Relaxed structures from a DFT study of interstitial Na in PbZrO3 (Pbam)

They can include metastable forms and reference structures, such as a clean host or a free molecule. Learned potentials proposed many of the starting structures, and made any amorphous part.

A periodic cell (NaO96Pb32Zr32, atomic moments summing to 0.6 μB), relaxed in r2SCAN:
161
Lattice="0 11.8259 -8.2202 0 -11.8259 -8.2202 -11.8314 0 -8.2202" pbc="T T T"
O -8.899 0.012 -22.486
O -10.206 4.087 -20.558
O -10.496 -1.841 -20.547
Pb -10.645 1.443 -20.482
O -6.02 -0.059 -18.834
O -8.996 0.077 -18.645
Zr -10.405 -7.384 -18.504
Zr -10.319 -1.497 -18.49
Zr -7.495 1.443 -18.533
Zr -10.428 4.43 -18.496
O -8.66 3.161 -18.354
O -11.662 -9.004 -18.256
O -11.626 2.772 -18.298
O -9.031 -3.048 -18.211
O -6.111 -2.86 -18.234
Pb -10.64 -10.325 -16.443
Pb -7.676 -7.449 -16.441
O -10.054 -7.034 -16.442
O -7.694 -4.794 -16.443
Pb -10.075 -4.421 -16.443
Pb -7.076 -1.597 -16.442
O -4.65 -1.393 -16.443
O -10.696 -1.094 -16.442
Na -3.086 0.097 -16.441
O -1.201 1.177 -16.442
Pb -10.611 1.482 -16.443
O -7.211 1.455 -16.441
Pb -4.944 2.082 -16.44
Pb -7.67 4.369 -16.443
O -10.097 4.709 -16.442
O -7.694 7.017 -16.443
Pb -10.06 7.429 -16.44
O -8.694 -8.718 -14.655
O -9.024 -3.042 -14.68
O -6.104 -2.865 -14.654
O -2.787 3.1 -14.666
O -9.03 8.759 -14.666
O -11.657 -9.008 -14.626
O -11.62 2.767 -14.584
O -3.174 -3.113 -14.508
O -8.654 3.168 -14.533
Zr -7.457 -10.357 -14.398
Zr -10.407 -7.382 -14.381
Zr -4.506 -7.361 -14.387
Zr -7.358 -4.471 -14.366
Zr -10.319 -1.499 -14.395
Zr -10.428 4.432 -14.388
Zr -4.465 4.491 -14.397
Zr -7.341 7.382 -14.386
Zr -10.278 10.359 -14.357
Zr -4.436 -1.48 -14.32
Zr -7.496 1.441 -14.349
Zr -1.502 1.499 -14.342
O -5.761 2.82 -14.263
O -5.932 5.896 -14.264
O -5.914 -5.909 -14.221
O -2.997 0.013 -14.235
O -9.005 0.083 -14.24
O -8.923 -5.874 -14.018
O -2.938 -5.937 -14.039
O -6.024 -0.06 -14.049
O -0.026 -0.023 -13.998
O -8.917 5.945 -14.026
O -2.953 5.919 -13.974
O -7.372 -10.035 -12.359
Pb -10.643 1.443 -12.411
Pb -4.756 1.592 -12.377
Pb -7.717 4.362 -12.432
O -4.666 9.961 -12.355
Pb -7.118 10.378 -12.385
Pb -4.764 -10.23 -12.291
O -4.22 -7.736 -12.338
Pb -1.783 -7.349 -12.346
Pb -10.055 -4.504 -12.305
Pb -4.117 -4.401 -12.348
O -7.55 -4.074 -12.322
O -1.606 -4.087 -12.33
O -4.666 -1.864 -12.309
O -10.496 -1.84 -12.337
Pb -7.12 -1.449 -12.269
Pb -1.184 -1.44 -12.33
O -7.392 1.789 -12.304
O -1.393 1.845 -12.318
O -10.205 4.086 -12.327
O -4.218 4.09 -12.328
Pb -1.784 4.478 -12.332
Pb -10.052 7.322 -12.348
Pb -4.119 7.42 -12.307
O -7.55 7.752 -12.343
Pb -7.72 -7.46 -12.241
O -2.947 -5.909 -10.696
O -0.047 -0.022 -10.692
O -8.912 -5.884 -10.641
O -5.971 -0.033 -10.639
O -8.919 5.949 -10.646
O -2.933 5.885 -10.626
O -0.011 5.895 -10.455
O -5.758 -9 -10.387
O -5.925 -5.923 -10.406
O -0.014 -5.919 -10.42
O -8.893 0.005 -10.392
O -2.974 -0.001 -10.417
O -5.907 5.923 -10.447
Zr -4.461 -7.332 -10.273
Zr -7.34 -4.445 -10.278
Zr -1.426 -4.441 -10.275
Zr -10.279 -1.467 -10.306
Zr -4.402 -1.451 -10.267
Zr -7.458 1.47 -10.266
Zr -1.554 1.462 -10.27
Zr -4.504 4.462 -10.28
Zr -7.358 7.353 -10.297
Zr -1.435 7.352 -10.3
Zr -4.434 10.347 -10.343
O -3.179 8.706 -10.16
O -3.157 -3.085 -10.087
O -5.715 2.801 -10.119
O -2.793 -8.732 -9.996
O -9.039 -3.075 -10.004
O -6.115 -2.826 -10.008
O -0.191 -2.814 -10.026
O -8.701 3.103 -10.001
O -2.78 3.081 -9.981
O -0.13 8.944 -10.023
Pb -1.701 -7.429 -8.224
O -4.008 -6.818 -8.225
O -1.777 -4.725 -8.223
Pb -4.195 -4.354 -8.22
Pb -7.151 -1.536 -8.219
Pb -1.243 -1.535 -8.221
O -10.645 -1.165 -8.221
O -4.732 -1.113 -8.222
O -1.163 1.122 -8.222
O -7.073 1.188 -8.221
Pb -4.693 1.539 -8.223
Pb -1.801 4.388 -8.225
O -4.175 4.757 -8.223
O -1.771 7.193 -8.222
Pb -4.202 7.576 -8.221
Pb -1.046 10.049 -8.221
O -2.772 3.088 -6.46
O -3.15 -3.08 -6.362
O -6.107 -2.834 -6.442
O -0.184 -2.82 -6.422
O -0.127 8.943 -6.42
O -5.707 2.795 -6.327
Zr -1.428 -4.44 -6.169
Zr -4.403 -1.452 -6.175
Zr -1.555 1.461 -6.175
Zr -1.435 7.353 -6.143
O -0.022 -5.926 -6.024
O -2.978 0.003 -6.03
O -0.019 5.889 -5.989
O -5.975 -0.039 -5.809
O -0.052 -0.027 -5.753
O -1.605 -4.09 -4.114
Pb -1.183 -1.438 -4.109
O -1.392 1.844 -4.127
O -0.024 -0.023 -2.444
O -2.99 0.006 -2.208
Zr -1.502 1.5 -2.104

A periodic cell (NaO48Pb16Zr16, charge +1), relaxed in r2SCAN with forces of up to 0.12 eV/Å left:
81
Lattice="-5.9157 0 8.2202 5.9157 0 8.2202 0 11.8259 0" pbc="T T T"
O 0.111 2.905 1.835
O -0.187 9.014 1.821
Zr 1.423 4.508 2.099
Zr -1.423 7.39 2.056
Zr 1.492 10.336 2.112
O 0.004 5.943 2.261
O -0.015 0.007 2.44
Pb -1.786 4.437 4.046
Pb 1.185 1.457 4.072
O -1.323 1.865 4.088
O 1.64 4.07 4.114
O -1.641 7.762 4.103
O 1.317 9.965 4.127
Pb -1.192 10.369 4.142
Pb 1.783 7.403 4.166
O 0.017 0.006 5.782
O -2.951 5.906 5.819
O 2.966 5.907 5.811
O 0.002 5.902 5.96
O -2.955 11.822 6.009
O 2.963 11.82 5.962
Zr -1.502 1.495 6.102
Zr -1.43 7.327 6.119
Zr 4.352 1.463 6.16
Zr 1.415 4.445 6.16
Zr 1.56 10.366 6.158
O 0.173 2.827 6.4
O -2.796 3.073 6.38
O 3.11 3.079 6.401
O -3.142 8.744 6.368
O 2.785 8.735 6.393
O -0.122 8.934 6.377
Na -2.961 0.001 8.218
O 4.693 1.201 8.218
O -1.226 1.278 8.218
Pb 1.161 1.536 8.215
Pb -4.866 1.923 8.215
Pb -1.785 4.268 8.215
Pb 4.127 4.392 8.215
O -4.211 4.607 8.217
O 1.752 4.772 8.218
O 4.161 7.064 8.219
O -1.715 7.23 8.219
Pb 1.776 7.438 8.218
Pb -4.134 7.563 8.22
Pb -1.048 9.909 8.218
Pb 4.742 10.3 8.218
O -4.696 10.55 8.217
O 1.219 10.619 8.217
O 0.181 2.82 10.039
O 3.12 3.088 10.037
O 2.793 8.743 10.038
O -2.788 3.083 10.061
O -3.133 8.752 10.066
O -0.115 8.928 10.056
Zr -1.502 1.495 10.331
Zr 4.353 1.465 10.275
Zr 1.417 4.444 10.274
Zr -1.43 7.325 10.32
Zr 1.561 10.367 10.276
O -2.962 0.004 10.427
O 2.959 0.001 10.472
O -0.007 5.891 10.476
O -2.96 5.914 10.617
O 2.956 5.916 10.626
O 0.014 0.003 10.654
O -1.321 1.865 12.347
O 1.639 4.07 12.321
Pb 1.784 7.402 12.285
O -1.64 7.762 12.334
O 1.316 9.968 12.307
Pb -1.195 10.368 12.303
Pb 1.186 1.461 12.359
Pb -1.786 4.434 12.373
O -0.011 0.008 13.996
O 0.016 5.954 14.175
Zr 1.425 4.506 14.334
Zr 1.492 10.337 14.324
Zr -1.422 7.388 14.381
O 0.104 2.91 14.604
O -0.192 9.018 14.613

A periodic cell (NaO48Pb16Zr16, charge +1), relaxed in r2SCAN:
81
Lattice="-5.9157 0 8.2202 5.9157 0 8.2202 0 11.8259 0" pbc="T T T"
O 0.085 2.929 1.87
O -0.206 9.061 1.881
Zr -1.388 7.396 2.064
O 0.105 6.008 2.207
O 0.035 0.049 2.419
Pb 1.902 0.829 4.108
O -1.715 1.672 4.121
Na 0.102 2.798 4.133
O 1.714 4.192 4.123
Pb -1.934 4.684 4.134
Pb 1.827 7.297 4.112
O -1.645 7.642 4.118
O 1.473 10.225 4.118
Pb -1.149 10.546 4.092
O 0.019 0.043 5.819
O -2.906 5.857 5.85
O 3.008 5.915 5.791
O 0.084 5.995 6.03
O -2.983 11.798 6.049
O 2.986 11.798 6.079
Zr -1.559 1.433 6.197
Zr 1.465 4.482 6.213
Zr -1.398 7.403 6.171
Zr -4.399 10.33 6.188
Zr 1.51 10.273 6.235
O 0.096 2.925 6.387
O -3.163 8.701 6.36
O 2.772 8.713 6.413
O -0.188 9.041 6.379
O -2.852 3.019 6.525
O 3.125 3.068 6.477
Pb 1.246 1.522 8.122
O -1.178 1.071 8.23
O 4.751 1.085 8.233
Pb -1.721 4.341 8.175
O -4.142 4.832 8.228
O 1.789 4.848 8.234
O -1.769 7.095 8.221
O 4.142 7.094 8.244
Pb -4.161 7.371 8.187
Pb -1.26 10.306 8.249
Pb 4.65 10.338 8.216
O -4.746 10.7 8.222
O 1.17 10.689 8.239
Pb -4.666 1.511 8.333
Pb 4.188 4.362 8.287
Pb 1.747 7.384 8.269
O 3.044 3.006 9.919
O 0.117 2.885 9.972
O -2.807 3.045 9.983
O -3.157 8.697 10.051
O 2.723 8.672 10.129
O -0.233 9.068 10.081
Zr -4.4 10.271 10.219
Zr -1.431 1.486 10.27
Zr 4.356 1.454 10.275
Zr 1.415 4.425 10.279
Zr -4.444 4.467 10.253
Zr -1.4 7.37 10.278
Zr 1.524 10.352 10.274
O 0.084 5.977 10.398
O 3.011 11.734 10.389
O -2.91 11.78 10.392
O 3.029 5.845 10.618
O 0.083 0.062 10.684
O -2.894 5.904 10.67
O -1.53 1.783 12.341
O 1.659 4.084 12.339
Pb 1.8 7.502 12.302
O -1.576 7.75 12.341
O 1.324 9.979 12.34
Pb -1.133 10.287 12.329
Pb 1.383 1.371 12.401
Pb -1.802 4.426 12.356
O 0.048 0.035 13.998
O 0.044 5.945 14.294
Zr -1.448 1.484 14.417
Zr 1.41 4.431 14.406
Zr -1.403 7.378 14.403
O -0.214 9.051 14.612
O 0.154 2.841 14.653

A periodic cell (NaO48Pb16Zr16, charge +1), relaxed in r2SCAN:
81
Lattice="-5.9157 0 8.2202 5.9157 0 8.2202 0 11.8259 0" pbc="T T T"
O 0.015 2.971 1.764
O -0.201 8.983 1.809
Zr -1.355 1.502 2.089
Zr 1.395 4.468 2.073
Zr -1.431 7.367 2.059
O 0.102 6.017 2.281
O -0.045 11.787 2.389
Pb 1.757 7.526 4.044
O -1.77 1.777 4.08
O 1.754 4.092 4.073
O -1.673 7.667 4.113
O 1.288 9.956 4.099
Pb -1.716 4.523 4.167
Pb -1.178 10.426 4.151
Pb 1.615 1.577 4.44
O -0.036 11.82 5.801
O 3.084 5.766 5.896
O 0.016 2.962 6.047
O -2.784 5.734 5.965
O 0.098 6.053 5.982
O 2.873 0.028 6.083
Zr -1.508 1.487 6.128
Zr 1.436 4.524 6.102
Zr 1.502 10.308 6.14
O -2.905 11.74 6.069
Zr -1.423 7.439 6.155
Zr -4.396 10.395 6.16
O -3.234 8.657 6.286
O 2.706 8.663 6.317
O -0.245 9.076 6.35
O 2.932 2.896 6.451
O -3.013 2.9 6.568
Pb 2.101 1.092 8.221
O 4.404 1.123 8.217
O -1.318 1.21 8.219
Pb -4.247 1.681 8.225
Na 0.115 2.926 8.22
Pb 4.058 4.279 8.218
Pb -1.987 4.746 8.215
O 1.576 4.682 8.216
O -4.253 4.854 8.218
O 4.131 7.123 8.218
O -1.795 7.162 8.217
Pb 1.736 7.439 8.219
Pb -4.291 7.578 8.221
Pb 4.743 10.226 8.222
O -4.694 10.531 8.217
Pb -1.225 10.487 8.222
O 1.242 10.557 8.219
O -3.009 2.902 9.872
O 2.939 2.9 9.979
O -3.228 8.662 10.149
O 2.713 8.669 10.115
O -0.238 9.07 10.082
Zr -1.506 1.486 10.312
Zr 1.438 4.522 10.333
Zr -1.422 7.437 10.281
Zr 1.501 10.307 10.298
Zr -4.397 10.396 10.276
O 2.868 0.033 10.355
O 0.024 2.954 10.392
O -2.91 11.746 10.359
O -2.789 5.737 10.472
O 3.083 5.768 10.537
O 0.095 6.047 10.455
O -0.039 11.816 10.637
Pb 1.611 1.574 12.004
Pb -1.718 4.524 12.268
O -1.672 7.668 12.322
O 1.284 9.952 12.337
Pb -1.178 10.423 12.294
O -1.77 1.773 12.357
O 1.757 4.092 12.363
Pb 1.756 7.522 12.397
O -0.041 11.791 14.041
O 0.104 6.02 14.155
Zr -1.356 1.501 14.348
Zr 1.395 4.466 14.364
Zr -1.431 7.366 14.378
O -0.207 8.988 14.625
O 0.01 2.973 14.667

A periodic cell (NaO48Pb16Zr16, charge -1), relaxed in r2SCAN with forces of up to 0.11 eV/Å left:
81
Lattice="-5.9157 0 8.2202 5.9157 0 8.2202 0 11.8259 0" pbc="T T T"
O -0.163 8.951 1.79
Zr -1.422 7.364 2.048
O -0.01 5.869 2.137
Zr 1.498 10.329 2.114
O 0.168 2.759 2.3
O -0.144 11.722 2.39
Pb 1.428 1.623 4.009
Pb -1.769 4.364 3.968
O -1.802 1.769 4.13
O 1.745 4.087 4.06
Pb 1.809 7.339 4.103
O -1.591 7.735 4.083
O 1.282 9.976 4.138
Pb -1.189 10.356 4.199
O -2.926 5.904 5.76
O 2.944 5.939 5.81
O -0.059 11.783 5.787
O 0.043 5.917 5.97
O -2.976 11.792 6.039
Zr 4.388 1.439 6.116
Zr -1.46 1.47 6.117
Zr -1.415 7.31 6.119
O 2.873 0.054 6.169
O 0.186 2.783 6.18
Zr 1.437 4.423 6.154
O -3.159 8.704 6.24
Zr 1.534 10.359 6.16
O 3.174 3.164 6.293
Zr -4.445 4.474 6.263
O 2.795 8.764 6.438
O -0.157 8.965 6.378
O -2.813 3.049 6.548
Na -3.103 0.174 8.218
O -1.15 1.228 8.218
Pb 1.255 1.395 8.223
O 4.545 1.619 8.219
Pb -4.949 2.171 8.221
Pb -1.672 4.326 8.217
Pb 4.247 4.262 8.216
O 1.605 4.622 8.216
O -3.806 5.181 8.217
O 4.153 7.078 8.217
O -1.682 7.307 8.215
Pb 1.792 7.418 8.236
Pb -4.157 7.551 8.223
Pb -1.14 9.942 8.232
Pb 4.78 10.237 8.238
O -4.632 10.443 8.216
O 1.129 10.689 8.215
O -2.792 3.067 9.895
O 2.836 8.804 9.971
O -0.11 8.921 10.026
O 3.203 3.192 10.14
Zr -4.45 4.474 10.174
O -3.122 8.737 10.179
O 2.833 0.091 10.253
Zr 4.386 1.434 10.322
Zr -1.458 1.463 10.318
O 0.22 2.75 10.255
Zr 1.436 4.431 10.279
Zr -1.421 7.313 10.325
Zr 1.532 10.357 10.28
O -3.009 0 10.401
O -0.008 5.868 10.45
O 2.911 5.964 10.608
O -0.088 11.749 10.635
O -2.952 5.925 10.674
O -1.786 1.763 12.304
O 1.286 9.972 12.296
Pb -1.19 10.366 12.281
Pb 1.417 1.64 12.421
O 1.747 4.085 12.371
Pb -1.776 4.366 12.448
Pb 1.804 7.345 12.389
O -1.579 7.737 12.353
O -0.119 11.742 14.029
O 0.151 2.783 14.143
O 0.029 5.905 14.296
Zr 1.495 10.334 14.329
Zr -1.418 7.365 14.396
O -0.19 8.978 14.633

A periodic cell (NaO96Pb32Zr32, charge -1), relaxed in r2SCAN:
161
Lattice="0 11.8259 -8.2202 0 -11.8259 -8.2202 -11.8314 0 -8.2202" pbc="T T T"
O -8.92 0.02 -22.535
O -10.2 4.086 -20.569
O -10.487 -1.822 -20.546
Pb -10.615 1.457 -20.457
O -6.063 -0.098 -18.815
O -9.037 0.115 -18.621
Zr -10.402 -7.389 -18.502
Zr -10.317 -1.494 -18.489
Zr -7.48 1.437 -18.536
Zr -10.432 4.432 -18.485
O -8.645 3.193 -18.398
O -11.612 2.751 -18.346
O -11.667 -9.003 -18.25
O -9.011 -3.022 -18.197
O -6.102 -2.884 -18.212
Pb -10.626 -10.344 -16.441
Pb -7.682 -7.449 -16.44
O -10.053 -7.015 -16.44
O -7.697 -4.805 -16.441
Pb -10.069 -4.439 -16.44
Pb -4.223 -4.211 -16.438
Pb -7.066 -1.615 -16.44
O -4.622 -1.446 -16.442
O -10.705 -1.08 -16.441
Na -3.15 0.148 -16.441
O -1.195 1.133 -16.44
Pb -10.602 1.48 -16.441
O -7.285 1.585 -16.44
Pb -4.961 2.176 -16.439
Pb -7.58 4.325 -16.44
O -10.22 4.679 -16.441
O -7.701 7.052 -16.441
Pb -10.059 7.423 -16.437
O -8.702 -8.715 -14.681
O -9.003 -3.014 -14.691
O -6.096 -2.888 -14.674
O -2.791 3.097 -14.706
O -9.037 8.765 -14.667
O -11.663 -9.008 -14.627
O -3.176 -3.117 -14.495
O -11.608 2.748 -14.535
O -8.64 3.199 -14.488
Zr -4.469 4.485 -14.483
Zr -7.464 -10.356 -14.395
Zr -10.403 -7.385 -14.379
Zr -4.505 -7.356 -14.37
Zr -7.364 -4.478 -14.358
Zr -10.318 -1.496 -14.391
Zr -10.432 4.434 -14.397
Zr -7.347 7.382 -14.389
Zr -10.291 10.359 -14.359
Zr -4.434 -1.478 -14.316
O -9.045 0.122 -14.261
Zr -7.48 1.435 -14.344
Zr -1.496 1.491 -14.348
O -5.951 5.874 -14.315
O -5.918 -5.914 -14.222
O -2.997 0.001 -14.232
O -5.766 2.788 -14.16
O -6.067 -0.1 -14.067
O -2.938 -5.944 -14.037
O -8.95 -5.846 -14.032
O -0.032 -0.022 -13.996
O -2.952 5.928 -13.97
O -8.942 5.963 -14.026
Pb -7.715 4.322 -12.465
O -7.497 -10.062 -12.365
Pb -10.612 1.454 -12.434
Pb -4.69 1.658 -12.369
Pb -1.798 4.486 -12.359
Pb -10.06 7.309 -12.356
O -4.687 9.967 -12.351
Pb -7.123 10.38 -12.39
Pb -4.7 -10.165 -12.293
O -4.203 -7.734 -12.313
Pb -1.799 -7.342 -12.313
Pb -10.064 -4.517 -12.292
Pb -4.108 -4.408 -12.32
O -7.545 -4.076 -12.318
O -1.602 -4.087 -12.331
O -4.688 -1.86 -12.31
O -10.489 -1.821 -12.335
Pb -7.124 -1.448 -12.262
Pb -1.183 -1.436 -12.328
O -7.515 1.765 -12.297
O -1.446 1.836 -12.325
O -10.2 4.084 -12.313
O -4.201 4.092 -12.349
Pb -4.108 7.417 -12.327
O -7.547 7.749 -12.343
Pb -7.719 -7.5 -12.2
O -2.947 -5.901 -10.693
O -0.059 -0.024 -10.695
O -8.936 -5.867 -10.639
O -5.995 -0.044 -10.629
O -2.933 5.879 -10.626
O -8.945 5.974 -10.631
O -5.766 -9.034 -10.494
O -0.009 5.906 -10.486
O -0.023 -5.925 -10.407
O -2.975 -0.002 -10.393
O -5.91 5.918 -10.443
O -5.944 -5.944 -10.349
Zr -7.347 -4.444 -10.271
Zr -1.423 -4.435 -10.275
Zr -10.29 -1.466 -10.301
Zr -4.41 -1.438 -10.271
O -8.915 0.015 -10.344
Zr -7.464 1.47 -10.268
Zr -1.549 1.465 -10.274
Zr -4.503 4.468 -10.292
Zr -7.362 7.346 -10.301
Zr -1.435 7.352 -10.294
Zr -4.433 10.349 -10.344
Zr -4.468 -7.341 -10.178
O -5.71 2.789 -10.179
O -3.181 8.704 -10.169
O -3.16 -3.074 -10.121
O -2.795 -8.732 -9.952
O -9.047 -3.069 -10
O -6.121 -2.824 -10.01
O -0.183 -2.804 -10.04
O -8.707 3.107 -9.976
O -2.789 3.073 -9.978
O -0.14 8.951 -10.024
Pb -1.647 -7.405 -8.22
O -3.855 -6.65 -8.221
O -1.742 -4.636 -8.221
Pb -4.189 -4.308 -8.219
Pb -7.156 -1.527 -8.216
Pb -1.235 -1.538 -8.219
O -10.666 -1.158 -8.22
O -4.737 -1.108 -8.221
O -1.159 1.145 -8.22
O -7.054 1.222 -8.221
Pb -4.692 1.551 -8.219
Pb -1.826 4.375 -8.22
O -4.203 4.712 -8.22
O -1.768 7.188 -8.22
Pb -1.072 10.075 -8.219
O -2.782 3.079 -6.458
O -6.113 -2.832 -6.435
O -0.176 -2.81 -6.405
O -0.136 8.948 -6.417
O -3.151 -3.067 -6.327
O -5.705 2.785 -6.266
Zr -1.425 -4.433 -6.164
Zr -4.41 -1.44 -6.168
Zr -1.55 1.464 -6.167
O -2.981 0.004 -6.05
Zr -1.437 7.353 -6.144
O -0.031 -5.93 -6.033
O -0.018 5.899 -5.958
O -6 -0.051 -5.819
O -0.065 -0.029 -5.748
O -1.602 -4.087 -4.109
Pb -1.181 -1.432 -4.105
O -1.444 1.837 -4.116
O -0.03 -0.021 -2.443
O -2.993 -0.003 -2.21
Zr -1.495 1.493 -2.094

A periodic cell (NaO48Pb16Zr16, charge -1), relaxed in r2SCAN with forces of up to 0.10 eV/Å left:
81
Lattice="-5.9157 0 8.2202 5.9157 0 8.2202 0 11.8259 0" pbc="T T T"
O -0.179 9.014 1.734
Zr -1.46 1.44 2.044
Zr 1.39 4.448 2.058
Zr -1.422 7.383 2.065
Zr 1.483 10.354 2.073
O 0.014 2.963 2.159
O 0.08 6.025 2.267
O 0.015 0.049 2.429
Pb 1.407 1.474 3.923
O -1.748 1.694 4.129
O 1.706 4.098 4.138
Pb -1.83 4.294 4.128
Pb 1.802 7.353 4.071
O -1.667 7.809 4.108
O 1.342 10.025 4.12
Pb -1.268 10.299 4.186
O -2.961 5.941 5.776
O 2.982 5.872 5.838
O 0.149 0.194 5.925
O 0.014 5.978 5.999
O -2.412 11.206 6.106
O 2.863 0.035 6.228
Zr -1.65 1.381 6.156
Zr 4.357 1.458 6.151
Zr 1.375 4.482 6.15
Zr -1.463 7.381 6.184
Zr -4.345 10.349 6.19
Zr 1.496 10.281 6.152
O 0.009 2.924 6.346
O -0.261 9.073 6.288
O -2.777 3.202 6.417
O -3.241 8.629 6.414
O 2.8 8.756 6.442
O 2.956 2.976 6.548
Pb 1.287 1.396 7.594
Pb -4.506 1.435 8.118
O -1.487 1.152 8.214
O 4.753 1.256 8.216
O -4.236 4.822 8.238
O 1.72 4.834 8.23
O 4.131 7.046 8.233
O -1.741 7.122 8.238
Pb -4.241 7.454 8.246
Pb 4.679 10.339 8.15
Pb -1.3 10.378 8.192
O 1.116 10.547 8.21
O -4.676 10.765 8.221
Pb -1.717 4.295 8.253
Pb 4.058 4.307 8.264
Pb 1.765 7.413 8.256
O -2.889 3.081 9.999
O 3.054 3.062 10.008
O 2.774 8.733 10.031
O -0.057 3.023 10.061
O -3.173 8.736 10.088
O -0.163 8.99 10.237
Zr 1.534 10.33 10.246
O 2.993 11.764 10.243
Zr -1.532 1.489 10.297
Zr 1.375 4.487 10.305
Zr -1.431 7.413 10.286
Na 1.492 1.525 10.382
O -3.044 0.037 10.475
O 0.026 5.993 10.482
O -0.099 11.799 10.519
O 2.968 5.921 10.617
O -2.934 5.897 10.69
Pb -1.138 10.387 12.211
O -1.793 1.788 12.349
O 1.667 4.134 12.341
Pb -1.802 4.453 12.291
Pb 1.786 7.369 12.344
O -1.674 7.753 12.363
O 1.39 10.154 12.355
Pb 1.425 1.45 13.099
O -0.187 11.707 14.088
O 0.036 5.985 14.199
Zr 1.426 4.527 14.408
Zr -1.425 7.394 14.393
O 0.127 2.856 14.489
O -0.119 8.961 14.695

A periodic cell (NaO96Pb32Zr32, charge -1), relaxed in r2SCAN:
161
Lattice="0 11.8259 -8.2202 0 -11.8259 -8.2202 -11.8314 0 -8.2202" pbc="T T T"
O -8.834 -0.049 -22.539
Na -10.373 1.53 -22.379
O -10.494 -1.767 -20.53
O -10.166 4.184 -20.54
Pb -10.353 1.448 -19.645
O -5.788 0.087 -18.866
O -11.799 -5.875 -18.688
O -8.38 -0.579 -18.625
Zr -10.412 -7.354 -18.502
Zr -10.271 -1.528 -18.467
Zr -7.461 1.387 -18.458
Zr -10.431 4.554 -18.482
O -6.189 -2.766 -18.379
O -11.694 2.869 -18.375
O -11.741 -8.932 -18.345
O -9.15 -3.214 -18.252
O -8.609 3.237 -18.339
O -5.811 2.833 -18.191
Pb -7.218 -1.543 -16.502
O -1.287 1.147 -16.46
Pb -10.45 1.402 -16.503
Pb -7.612 4.392 -16.458
Pb -7.722 -7.549 -16.391
O -10.108 -7.017 -16.433
O -7.646 -4.689 -16.434
Pb -10.131 -4.417 -16.393
O -4.765 -1.245 -16.447
O -10.602 -1.072 -16.441
O -7.251 1.097 -16.433
Pb -4.666 1.588 -16.408
O -10.097 4.764 -16.433
O -7.703 7.031 -16.427
Pb -10.066 7.452 -16.425
O -10.66 10.605 -16.441
O -2.936 2.995 -14.786
O -5.787 2.838 -14.684
O -8.769 -8.796 -14.633
O -9.101 -3.083 -14.587
O -3.187 -3.136 -14.557
O -8.689 3.124 -14.577
O -9.065 8.72 -14.635
O -6.157 -2.776 -14.481
Zr -4.521 -7.39 -14.375
Zr -10.462 -7.338 -14.374
Zr -7.338 -4.463 -14.377
Zr -10.323 -1.456 -14.367
Zr -4.405 -1.484 -14.405
Zr -7.458 1.469 -14.353
Zr -1.553 1.503 -14.379
Zr -10.43 4.44 -14.394
Zr -4.498 4.445 -14.376
Zr -7.331 7.383 -14.379
Zr -10.291 10.327 -14.379
O -3.034 0.017 -14.255
O -11.793 2.94 -14.344
O -11.773 -5.786 -14.18
O -5.835 -5.826 -14.244
O -8.875 -0.015 -14.194
O -5.936 5.9 -14.213
O -11.803 5.958 -14.194
O -8.879 -5.883 -14.068
O -0.109 -0.069 -14.145
O -2.923 -5.953 -13.996
O -5.92 0.029 -14.007
O -2.908 5.841 -14.026
O -8.892 5.936 -13.991
Pb -10.73 1.544 -12.46
Pb -1.794 -7.415 -12.387
Pb -10.052 -4.479 -12.421
Pb -4.101 -4.448 -12.4
Pb -7.083 -1.517 -12.445
Pb -1.16 -1.381 -12.397
Pb -4.605 1.381 -12.36
Pb -7.72 4.425 -12.43
Pb -4.709 -10.429 -12.298
O -7.312 -10.04 -12.305
O -4.317 -7.752 -12.328
O -7.565 -4.079 -12.318
O -1.64 -4.081 -12.321
O -10.525 -1.81 -12.328
O -4.592 -1.803 -12.321
O -1.735 1.784 -12.33
O -7.339 1.851 -12.321
O -4.28 4.025 -12.33
O -10.141 4.105 -12.317
Pb -1.768 4.442 -12.291
Pb -10.055 7.332 -12.327
O -7.575 7.76 -12.328
O -4.519 9.995 -12.339
Pb -7.746 -7.501 -12.217
Pb -4.142 7.392 -12.247
Pb -7.147 10.274 -12.192
O -2.941 5.886 -10.695
O -2.979 -5.921 -10.623
O -8.953 -5.813 -10.606
O -0.165 -0.105 -10.604
O -5.96 -0.012 -10.639
O -8.828 5.859 -10.641
O -11.748 0.117 -10.506
O -5.99 -5.956 -10.412
O -3.097 0.082 -10.36
O -0.058 5.94 -10.446
O -5.836 5.99 -10.434
Zr -1.604 -10.362 -10.284
Zr -4.524 -7.382 -10.275
Zr -1.43 -4.451 -10.281
Zr -7.352 -4.442 -10.285
Zr -10.321 -1.528 -10.306
Zr -4.423 -1.49 -10.271
O -8.954 0.055 -10.283
Zr -7.414 1.451 -10.309
Zr -1.613 1.473 -10.288
Zr -4.506 4.433 -10.283
Zr -7.359 7.337 -10.264
Zr -1.458 7.425 -10.268
Zr -4.395 10.34 -10.27
O -3.245 8.637 -10.094
O -0.234 9.053 -10.086
O -2.89 -8.801 -9.973
O -9.009 -3.032 -9.966
O -3.1 -3.04 -9.989
O -6.077 -2.853 -9.998
O -5.791 2.863 -10.005
O -2.813 3.115 -9.951
O -0.133 -2.874 -9.948
O -8.798 2.995 -9.92
Pb -10.521 1.378 -8.796
Pb -4.185 -4.398 -8.255
Pb -1.251 -1.523 -8.271
Pb -1.77 -7.49 -8.203
O -4.212 -7.017 -8.222
O -1.767 -4.788 -8.221
Pb -7.177 -1.522 -8.241
O -4.764 -1.102 -8.22
O -7.089 1.132 -8.217
O -1.186 1.209 -8.23
Pb -4.707 1.459 -8.217
Pb -1.781 4.366 -8.192
O -4.139 4.842 -8.217
O -1.81 7.071 -8.218
Pb -4.207 7.39 -8.19
Pb -1.19 10.437 -8.143
O -3.153 -3.095 -6.467
O -6.093 -2.837 -6.456
O -0.232 -2.769 -6.427
O -5.836 2.913 -6.441
O -2.851 3.062 -6.427
O -0.168 8.982 -6.365
O -0.068 -8.781 -6.348
Zr -1.465 -4.427 -6.174
Zr -4.408 -1.493 -6.166
Zr -7.386 1.434 -6.158
Zr -1.553 1.455 -6.206
Zr -1.412 7.391 -6.158
O -2.921 -0.071 -6.026
O -0.017 0.022 -5.777
O -5.809 0.106 -5.825
Pb -1.25 -1.457 -4.15
O -1.681 -4.02 -4.122
O -1.458 1.759 -4.105
O -2.891 -0.114 -2.227
